Simulation summary

r2SCANh run on calcium tantalum oxynitride [Pmc21, no. 26], geometry: r2SCAN finished: calculated minimum direct energy gap = 2.69 eV [expt.: CaTaO2N (perovskite, Pnma): band gap = 2.4 eV]
BEEF-vdW run on red lead (Pb3O4) finished: volume per atom = 20.3 Å³ per atom [expt.: volume = 18.20 Å³/atom (293 K, diffraction)]